compound; symmetry; case; functional; remark; result; experimental value
CrVO4-type PVO4; -; -; r²SCAN; not the ground state; "cell length a 5.226 Å; lattice constant b 7.790 Å; lattice parameter c 6.342 Å"; a = 5.232, b = 7.774, c = 6.285 Å (diffraction, on the paper's own axes)
titanium aluminum nitride (Ti6Al2N); P-3m1; -; r²SCAN; -; "cell length a 5.781 Å; lattice parameter c 4.697 Å"; -
AgGaO2; Pna21; S substituting for O (3-fold site), 1 in 16; HSE; -; "cell length a 5.610 Å; lattice constant b 7.237 Å; lattice parameter c 5.605 Å; mean dopant–neighbour distance over the 2 closest atoms 2.257 Å; relative variation of the volume per atom 2.976 %"; -
magnesium vanadium oxide (Mg2V2O7); C2/c; -; r²SCAN; -; "cell length a 7.506 Å; lattice constant b 8.292 Å; lattice parameter c 10.12 Å"; -
manganese iron silicide (MnFe3Si8); P4/mmm; arsenic substituting for silicon (site 1 of 4), 12.5% As substitution; GGA-PBEsol; -; "cell length a 2.721 Å; lattice parameter c 20.42 Å; mean dopant–neighbour distance over the 5 closest atoms 2.390 Å; relative variation of the volume per atom 2.449 %"; -
LaTiGe3; P63/mmc; Y substituting for La, 1 in 6; GGA-PBEsol; -; "cell length a 6.242 Å; lattice parameter c 5.815 Å; mean dopant–neighbour distance over the 12 closest atoms 3.164 Å; relative variation of the volume per atom -0.848 %"; -
lanthanum titanium rhodium silicide (La2TiRh4Si3); C222; arsenic substituting for silicon (4-fold site), 1 out of 9; r²SCAN; -; "cell length a 5.888 Å; lattice constant b 5.886 Å; lattice parameter c 10.36 Å; mean dopant–neighbour distance over the 4 closest atoms 2.565 Å; relative variation of the volume per atom 0.300 %"; -
barium tantalum tin oxide (Ba3TaSn2O9); P4/mmm; -; r²SCAN; -; "cell length a 4.150 Å; lattice parameter c 12.51 Å"; -
Cs2PoCl2Br4; I4/mmm; -; HSE; -; "cell length a 7.907 Å; lattice parameter c 11.18 Å"; -
cobalt zirconium silicide (Co2Zr3Si4); C2/m; -; r²SCAN; -; "cell length a 9.949 Å; lattice constant b 3.869 Å; lattice parameter c 7.504 Å"; -
ordered InP0.625As0.375; Cm; gallium substituting for indium (site 4 of 6), 6.25% Ga substitution; HSE; -; "cell length a 11.88 Å; lattice constant b 8.415 Å; lattice parameter c 10.31 Å; mean dopant–neighbour distance over the 4 closest atoms 2.421 Å; relative variation of the volume per atom -1.429 %"; -
intermetallic CaHgSn; -; (10-10) slab, roughly 8 angstroms thick; GGA-PBEsol; -; "cell length a 4.805 Å; lattice constant b 7.652 Å; nearest-neighbor distance averaged over all atoms 2.974 Å; out-of-plane distance between the outermost atoms 7.213 Å"; -
manganese sulfide (MnS); I-4m2; phosphorus substituting for sulfur, 1 out of 16; GGA-PBEsol; -; "cell length a 3.802 Å; lattice parameter c 5.256 Å; mean dopant–neighbour distance over the 4 closest atoms 2.297 Å; relative variation of the volume per atom -1.098 %"; -
intermetallic BaPtZn; P6_3/mmc; cadmium substituting for zinc, 1 out of 12; r²SCAN; -; "cell length a 4.452 Å; lattice parameter c 18.41 Å; mean dopant–neighbour distance over the 3 closest atoms 2.707 Å; relative variation of the volume per atom 0.976 %"; -
intermetallic Ni3Au3InSn5; P3m1; -; r²SCAN; -; "cell length a 4.142 Å; lattice parameter c 15.80 Å"; -
monoclinic Gd2O3; -; cerium substituting for gadolinium (site 2 of 3), 1 out of 12; GGA-PBEsol; -; "cell length a 14.02 Å; lattice constant b 3.553 Å; lattice parameter c 8.716 Å; mean dopant–neighbour distance over the 7 closest atoms 2.406 Å; relative variation of the volume per atom 0.820 %"; -
Sr6RhGa2; P31m; -; r²SCAN; -; "cell length a 8.928 Å; lattice parameter c 4.452 Å"; -
intermetallic Nb2CoAl3; P6_3/mmc; -; r²SCAN; -; "cell length a 5.124 Å; lattice parameter c 7.756 Å; calculated density 6.134 g/cc; nearest-neighbor distance averaged over all atoms 2.557 Å; minimum atomic pair distance r_min 2.438 Å"; -
cubic MgO2; -; silver substituting for magnesium, 1 out of 16; r²SCAN; -; "cell length a 4.865 Å; mean dopant–neighbour distance over the 6 closest atoms 2.255 Å; relative variation of the volume per atom 1.921 %"; -
BaSbGaS4; P2_1/m; germanium substituting for gallium, 1 out of 4; GGA-PBEsol; -; "cell length a 6.699 Å; lattice constant b 6.665 Å; lattice parameter c 8.386 Å; mean dopant–neighbour distance over the 4 closest atoms 2.217 Å; relative variation of the volume per atom -1.049 %"; -
Y4As3Te; P6_3/mmc; selenium substituting for tellurium, 1 out of 6; r²SCAN; -; "cell length a 4.157 Å; lattice parameter c 27.45 Å; mean dopant–neighbour distance over the 6 closest atoms 3.077 Å; relative variation of the volume per atom -0.703 %"; -
strontium nickel germanide (SrNiGe3); I4mm; -; r²SCAN; -; "cell length a 4.363 Å; lattice parameter c 9.975 Å; calculated density 6.371 g/cc; nearest-neighbor distance averaged over all atoms 2.547 Å; minimum atomic pair distance r_min 2.368 Å"; -
intermetallic Fe3Ga; Pm-3n; chromium substituting for iron, 1 out of 24; r²SCAN; doubtful; "cell length a 4.627 Å; mean dopant–neighbour distance over the 14 closest atoms 2.708 Å; relative variation of the volume per atom 0.475 %"; -
Hf2Nb2CN3; P4/mmm; -; r²SCAN; -; "cell length a 4.477 Å; lattice parameter c 4.516 Å"; -
Ba7Au2In2; C2/m; -; r²SCAN; -; "cell length a 9.211 Å; lattice constant b 12.87 Å; lattice parameter c 8.166 Å"; -
Ga3Al2B3P8; P222; Ge substituting for Ga (site 2 of 2), 1 in 6; r²SCAN; -; "cell length a 5.098 Å; lattice constant b 5.118 Å; lattice parameter c 10.34 Å; mean dopant–neighbour distance over the 4 closest atoms 2.358 Å; relative variation of the volume per atom 0.034 %"; -
calcium titanium oxide (CaTi2O4); Cmcm; phosphorus substituting for oxygen (next to 2 Ca and 3 Ti), 1 out of 24; r²SCAN; -; "cell length a 3.102 Å; lattice constant b 9.765 Å; lattice parameter c 10.20 Å; mean dopant–neighbour distance over the 5 closest atoms 2.392 Å; relative variation of the volume per atom 3.326 %"; -
Cs2TeI6; Fm-3m; sulfur substituting for iodine, 1 out of 24; r²SCAN; -; "cell length a 11.84 Å; average distance from the dopant atom to the nearest neighboring atom 2.282 Å; relative variation of the volume per atom -1.483 %"; -
yttrium iridium silicide (YIrSi3); I4mm; gallium substituting for silicon (5-fold site), 1 out of 15; r²SCAN; -; "cell length a 4.176 Å; lattice parameter c 9.836 Å; mean dopant–neighbour distance over the 5 closest atoms 2.577 Å; relative variation of the volume per atom 0.661 %"; -
intermetallic AuAg3In; R3m; -; r²SCAN; -; "cell length a 3.007 Å; lattice parameter c 35.53 Å; calculated density 11.38 g/cc; nearest-neighbor distance averaged over all atoms 2.904 Å; minimum atomic pair distance r_min 2.872 Å"; -
intermetallic V3Al; Pm-3n; titanium substituting for aluminum, 1 out of 8; GGA-PBEsol; -; "cell length a 4.756 Å; mean dopant–neighbour distance over the 12 closest atoms 2.668 Å; relative variation of the volume per atom 0.233 %"; -
Sc3P; Pnma; Hf substituting for Sc (3-fold site), 1 in 24; r²SCAN; -; "cell length a 6.767 Å; lattice constant b 8.437 Å; lattice parameter c 5.762 Å; mean dopant–neighbour distance over the 3 closest atoms 2.721 Å; relative variation of the volume per atom -0.384 %"; -